Benchmark for CaSc2S4 (Pnma)

Volume
- calculated, r²SCANh: 20.73 Å³/atom
- calculated, r²SCAN+rVV10: 20.54 Å³/atom
- calculated, r²SCAN: 20.77 Å³/atom
- experiment: 20.63 Å³/atom (diffraction)